At the DFT-r2SCAN level, AlMg₃₀CuO₃₂ [P4/mmm] (300 K) shows a frequency below which heat is carried in 100 nm grains (50%) of 187 cm-1 and a frequency below which heat is carried in 100 nm grains (90%) of 392 cm-1.
In the lab, CsMnF3 (phase not stated) shows a refractive index of 1.527 (298 K, mean index). At the r²SCAN+U and HSE06 level, cubic CsMnF3 [Pm-3m] shows an electronic permittivity of 2.47, an ionic permittivity of 5.33, a refractive index of 1.57, a birefringence of 0.000, a reflectance below the gap of 0.049 and an electronic polarisability of 6.38 Å³ per formula unit.
At the r²SCAN with spin–orbit coupling level, conduction electrons in magnesium thioaluminate [R3̄m] shows a Seebeck coefficient at 300 K (doping 1e+18 per cm³) of -558 μV/K, a Seebeck coefficient at 300 K (doping 1e+19 per cm³) of -362 μV/K, a Seebeck coefficient at 300 K (doping 1e+20 per cm³) of -184 μV/K and a Seebeck coefficient at 300 K (doping 1e+21 per cm³) of -62 μV/K.
According to HSE06 with spin–orbit coupling, electrons in CuCd2GaTe4 [I-42m] has a highest power factor over relaxation time (300 K) of 3.5 ×10¹⁰ W/(m K² s), a highest power factor over relaxation time (600 K) of 12 ×10¹⁰ W/(m K² s) and a highest power factor over relaxation time (900 K) of 24 ×10¹⁰ W/(m K² s).
At the DFT-HSE06 level, the N(1s) photoemission peak of AlZr₃N [Cmcm] shows a binding energy from the Fermi level of 396.60 eV.
At the r²SCAN+U level, AlGaCoO₄ [P4₁] shows a mean on site force constant (Co) of 227 N/m, a mean on site force constant (Ga) of 330 N/m, a mean on site force constant (Al) of 309 N/m and a mean on site force constant (O) of 254 N/m.
According to DFT-r2SCAN, lithium holmium tetraphosphate [C2/c] (600 K) has a lattice thermal conductivity of 1.7 W/(m K), an isotopically pure lattice thermal conductivity of 1.7 W/(m K), a lattice thermal conductivity in 100 nm grains of 1.5 W/(m K), a lattice thermal diffusivity of 0.60 mm²/s, an isochoric heat capacity of 2.88 MJ/(m³ K) and a heat capacity weighted anharmonic linewidth percent of frequency of 3.9.
When Na3Ni(CO3)(PO4) (P21/m) is measured, the volume is 11.46 Å³/atom (300 K, diffraction). At the r²SCAN+U level, Na3Ni(CO3)(PO4) [P21/m] shows a volume of 11 Å³ per atom.
According to DFT-r2SCAN, ordered AlAs₀.₅P₀.₅ [I4̄2d] (remark: signs depend on the cell's orientation) has a second-harmonic coefficient (d14) of -20.2 pm/V.
As measured, Na4B2O5 (C2/c) has a volume of 11.42 Å³/atom (diffraction). At the DFT-r2SCAN level, Na₄B₂O₅ [C2/c] shows a volume of 11 Å³ per atom.
At the r²SCAN+rVV10 level, Bi₃Sr₅F [I4/mcm] shows a rms displacement at 298 K (Sr, c) of 0.123 Å, a rms displacement at 298 K (Sr, perpendicular to c) of 0.123 Å, a rms displacement at 298 K (Bi, c) of 0.114 Å, a rms displacement at 298 K (Bi, perpendicular to c) of 0.108 Å, a rms displacement at 298 K (F, c) of 0.102 Å and a rms displacement at 298 K (F, perpendicular to c) of 0.119 Å.
At the DFT-r2SCAN level, HfZnBa₂S₅ [Cmc2₁] (remark: signs depend on the cell's orientation) shows a second-harmonic coefficient (d31) of -3.03 pm/V, a second-harmonic coefficient (d33) of 1.87 pm/V and a second-harmonic coefficient (d32) of 1.30 pm/V.
At the DFT-r2SCAN level, RuAlBa₂O₆ [Fm3̄m] (300 K) shows a lattice thermal conductivity of 8.5 W/(m K), an isotopically pure lattice thermal conductivity of 8.6 W/(m K), a lattice thermal conductivity in 100 nm grains of 5.2 W/(m K), a lattice thermal diffusivity of 3.1 mm²/s, an isochoric heat capacity of 2.70 MJ/(m³ K) and a heat capacity weighted anharmonic linewidth percent of frequency of 2.2.
According to DFT-r2SCAN, SrCaC₂O₆ [Pmc2₁] has a static permittivity of 8.
According to r²SCAN with spin–orbit coupling, Cu3NbSeS3 [R3m] has a undoped Seebeck coefficient (a, 900 K) of 121 μV/K and a undoped Seebeck coefficient (c, 900 K) of 19 μV/K.
According to DFT-r2SCAN, PdSrO₃ [Cmcm] (300 K) has a lattice thermal conductivity (a) of 40 W/(m K), a lattice thermal conductivity (b) of 14 W/(m K) and a lattice thermal conductivity (c) of 21 W/(m K).
According to r²SCAN+U, A-site-ordered perovskite Fe₄Cu₃YO₁₂ has a rms displacement along one axis at 298 K (Y) of 0.087 Å, a rms displacement along one axis at 298 K (Cu) of 0.060 Å, a rms displacement along one axis at 298 K (Fe) of 0.062 Å and a rms displacement along one axis at 298 K (O) of 0.074 Å.
According to r²SCAN+rVV10, Sn₂Bi₂Te₅ [P3̄m1] has an energy above hull of 3 meV/atom, a cohesive energy of 3.00 eV/atom, a density of 7.11 g/cm³ and a formation energy with spin-orbit coupling of -0.231 eV/atom.
According to HSE06 with spin–orbit coupling, Cd₂P₃I [C2/c] has a undoped carriers of each sign (900 K) of 1.2e+15 per cm³.
At the DFT-r2SCAN level, GaCuPtNi [Pmmm] shows a plasma energy of 4.1 eV, a root mean square Fermi speed of 0.55 ×10⁶ m/s, a coupling weighted logarithmic mean phonon energy of 14 meV, a coupling weighted root mean square phonon energy of 16 meV, a lambda times mean square phonon energy of 44 meV² and a phonon energy below which half of lambda lies of 14 meV.
At the r²SCAN+U level, BaMnSe₂O₈ [R3̄] (300 K) shows a lattice thermal conductivity within one 100 nm grain (a) of 1.8 W/(m K), a lattice thermal conductivity within one 100 nm grain (b) of 1.8 W/(m K) and a lattice thermal conductivity within one 100 nm grain (c) of 1.3 W/(m K).
According to DFT-r2SCAN, CrMgYS₄ [Imma] (600 K) has a cubic forces at classical thermal displacements percent of harmonic of 26, a four phonon percent of heat carrying phonons scattering of 14 and a tunnelling percent of conductivity of 8.
At the HSE06 with spin–orbit coupling level, conduction electrons in ZnSr₂P₂ [Cmc2₁] shows a highest power factor over relaxation time (with a coefficient of at least 100 microvolt per K, 300 K) of 5.9 ×10¹⁰ W/(m K² s) and a highest power factor over relaxation time (with a coefficient of at least 100 microvolt per K, 600 K) of 16 ×10¹⁰ W/(m K² s).
At the r²SCAN with spin–orbit coupling level, holes in BaZn(SeO4)2 [R-3] (remark: The holes are so heavy that they may hop rather than move in bands, which the calculation assumes) shows a Seebeck coefficient at 900 K (doping 1e+18 per cm³) of 882 μV/K, a Seebeck coefficient at 900 K (doping 1e+19 per cm³) of 683 μV/K, a Seebeck coefficient at 900 K (doping 1e+20 per cm³) of 485 μV/K and a Seebeck coefficient at 900 K (doping 1e+21 per cm³) of 286 μV/K.
According to r²SCAN+U and HSE06, NiV2O6·4H2O [C2/c] has a static permittivity of 7.
At the DFT-r2SCAN level, lithium calcium germanate [I4̄2m] shows a largest longitudinal e of 1.08 C/m², a largest longitudinal d of 11.4 pC/N, a largest shear d of 39.9 pC/N, a size of hydrostatic d of 0.0 pC/N, a largest longitudinal g of 109 mV m/N and a largest thickness coupling k2 of 7.8 %.
At the r²SCAN+U and HSE06 level, Y2CrVO8 [F222] shows an electronic permittivity of 3.89, an ionic permittivity of 8.38, a refractive index of 1.97, a birefringence of 0.206, a reflectance below the gap of 0.107 and an electronic polarisability of 18.6 Å³ per formula unit.
According to r²SCAN with spin–orbit coupling, conduction electrons in cobalt monoboride [Pnma] (remark: The undoped crystal's own electrons and holes change the coefficient by 10 μV/K or more up to 10²⁰ per cm³ at 300 K, up to 10²¹ at 600 K and up to 10²¹ at 900 K, and the second set's often at heavier doping and lower temperature too. Those values, of which some even have their sign reversed, hang on the overlap, and on giving electrons and holes the same relaxation time. r2SCAN can close a real gap. HSE06 gives these bands a gap of 0.11 eV) has a Seebeck coefficient at 900 K (doping 1e+18 per cm³) of -26 μV/K, a Seebeck coefficient at 900 K (doping 1e+19 per cm³) of -27 μV/K, a Seebeck coefficient at 900 K (doping 1e+20 per cm³) of -32 μV/K and a Seebeck coefficient at 900 K (doping 1e+21 per cm³) of -73 μV/K.
At the PBEsol with spin–orbit coupling level, Sc₄Sb₃Se [Cmmm] shows a phonon energy below which half of the resistivity at 77 K lies of 16 meV.
According to DFT-r2SCAN, CuPtWO6 [Pc] has a vibrational free energy (50 K) of 71 meV/atom, a vibrational free energy (100 K) of 70 meV/atom, a vibrational free energy (200 K) of 61 meV/atom, a vibrational free energy (298 K) of 46 meV/atom, a vibrational free energy (600 K) of -37 meV/atom and a vibrational free energy (1000 K) of -201 meV/atom.
At the DFT-r2SCAN level, ZnCd₂S₃ [Imm2] (300 K) shows a lattice thermal conductivity of 10 W/(m K), an isotopically pure lattice thermal conductivity of 11 W/(m K), a lattice thermal conductivity in 100 nm grains of 4.5 W/(m K), a lattice thermal diffusivity of 6.1 mm²/s, an isochoric heat capacity of 1.64 MJ/(m³ K) and a heat capacity weighted anharmonic linewidth percent of frequency of 1.0.
At the HSE06 with spin–orbit coupling level, electrons in Ba4Ti3O10 [Fmm2] shows a Seebeck coefficient at 300 K (doping 1e+18 per cm³) of -589 μV/K, a Seebeck coefficient at 300 K (doping 1e+19 per cm³) of -391 μV/K, a Seebeck coefficient at 300 K (doping 1e+20 per cm³) of -192 μV/K and a Seebeck coefficient at 300 K (doping 1e+21 per cm³) of -40 μV/K.